* Ti4In3 (space group #191): DFT (PBEsol) ρ(300 K) 26 μΩ-cm
* SrCu3 (space group R-3m): DFT (PBEsol) Debye temperature derived from elastic moduli 266.0 K
* Zr4CN2 (space group #139): PET-OMat-S (machine-learned potential) enthalpy of formation -1.4 eV/atom
* In2AlGaB2N6 (space group P1), at 3 GPa: TASK computed bandgap energy 2.7 eV
* SrGa4Se7 (space group #15): hybrid DFT (HSE06) (remark: doubtful: it includes the strain energy of another functional's geometry) enthalpy of formation -0.9 eV/atom
* AgCaAsS4 (space group #82): MACE-MPA-0 (machine-learned potential) enthalpy of formation -0.6 eV/atom
* Ba2ZrTiN4 (space group P4mm), +2.4% biaxial strain in the (001) plane: DFT (PBEsol) (remark: without LO-TO splitting) top zone-centre optical mode 780 cm⁻¹
* SrLaAg2Ga2 (space group #164): DFT-LDA (remark: doubtful: it includes the strain energy of another functional's geometry) enthalpy of formation -0.4 eV/atom
* MoPdNi2Ge2 (space group #99), ε = -1.5% along [001], all other strain components zero: DFT (r2SCAN) mean distance to the closest neighbouring atom 2.404 angstrom, min. Pd–1NN distance 2.453 angstrom, longest Pd–X distance (X = first-shell neighbor) 3.172 angstrom
* B2NP (space group #122): hybrid DFT (HSE06) computed bandgap energy 3.3 eV
* Ti3Nb2AlRu6 (space group #12): DFT (r2SCAN) calculated density 9.062 g/cm3, mean distance to the closest neighbouring atom 2.646 angstrom, cell parameter a 8.727 angstrom, unit-cell parameter b 6.176 angstrom, lattice parameter c 6.904 angstrom, β (conventional cell) 108.5 degrees
* CaAg2Cu4 (space group #139): r2SCAN+D4 DOS within ~0.2 eV of EF 0.321 states/eV per atom
* ScSbO4 (space group #65), biaxially strained by -3% in the (010) plane, cell otherwise fixed: hybrid DFT (HSE06) computed minimum direct energy gap 4.096 eV
* ordered SrS0.25Se0.75 (space group #47): DFT (PBEsol) computed minimum direct energy gap 2.068 eV
* Sr4Ti3O10 (space group #139), biaxially strained by +1% in the (001) plane, cell otherwise fixed: DFT (r2SCAN) mean distance to the closest neighbouring atom 2.116 angstrom, min. Ti–1NN distance 1.940 angstrom, longest Ti–X distance (X = first-shell neighbor) 1.991 angstrom
* PdNiF6 (space group #148), strained +1.5% in shear between [0001] and [11-20]: WC total magnetic moment per atom 0.2 μB per atom; vs experiment: unstrained PdNiF6 (LiSbF6 type, R-3): saturation moment per atom 0.177 μB (4.2 K, magnetization vs 1/H)
* Ba3InO (space group #221), +1% isotropic strain within the (001) plane: DFT (PBEsol) ρ0λ along c 16.08 10⁻¹⁶ Ω m², strain energy per atom 1.143 meV/atom, average in-plane stress (σxx + σyy)/2 (tensile > 0) 0.555 GPa
* D03-ordered triiron aluminide, biaxially strained by +2% in the (001) plane, cell otherwise fixed: TASK DOS within ~0.2 eV of EF 0.791 states/eV per atom, average electron speed at the Fermi level 3.404 10⁵ m/s, spin polarization ratio near the Fermi energy -65.37 %, maximum local spin moment 2.820 μ_B; vs experiment: unstrained Fe3Al (D03, Fm-3m): ordered moment 2.14 μB (for Fe, the other Fe site, not Fe1)
* Sc2CuAgSn2S6 (space group #8), uniaxial [100] strain of +1%: GW (G₀W₀@r2SCAN) computed bandgap energy 1.6 eV
* ordered GaAs0.8Sb0.2 (space group #44): DFT (PBEsol) volume 24 Å3/atom
* LaAuPd2 (space group #160), lattice fixed to that of LaAuCu2: DFT (r2SCAN) computed bandgap energy 0.0 eV
* Hf3Nb5Ru4 (space group #139), ε = +2% along [001], all other strain components zero: SevenNet-l3i5 (machine-learned potential) (remark: without LO-TO splitting) top zone-centre optical mode 163 cm⁻¹
* K2NaInI4 (space group #10), uniaxial [010] strain of +0.75%: r2SCAN+rVV10 volume 40 Å3/atom
* KBiSeTe (space group #160): DFT (r2SCAN) volume 34 Å3/atom
* r-boron nitride, uniaxial [11-20] strain of -1.5%: r2SCAN+rVV10 (remark: without LO-TO splitting) top zone-centre optical mode 1407 cm⁻¹; vs experiment: unstrained BN (rhombohedral, ABC stacking, R3m): highest zone-centre phonon 1366 cm⁻¹ (powder, Raman spectroscopy)
* Lu2Ti2O7 (lutetium dititanate) (space group #12): AM05 enthalpy of formation -3.4 eV/atom
* Ta (space group Pm-3n): r2SCAN-L DOS within ~0.2 eV of EF 0.828 states/eV per atom
* CsBeAs (space group #187): r2SCAN+rVV10 (remark: doubtful) hole effective mass (harmonic mean over directions) 0.375 m_0
* Y4AsBiSb2 (space group #65): DFT (r2SCAN) volume 29 Å3/atom
* NaInZrSe3 (space group #11), lattice fixed to that of AgInZrSe3: DFT (r2SCAN) lowest zone-center optical phonon frequency (negative if imaginary) 11.01 cm⁻¹
* NaLi2Au3C6 (space group #155): hybrid DFT (HSE06) computed bandgap energy 2.3 eV
* RbCs2NbO4 (space group #121): SevenNet-0 (machine-learned potential) volume 28 Å3/atom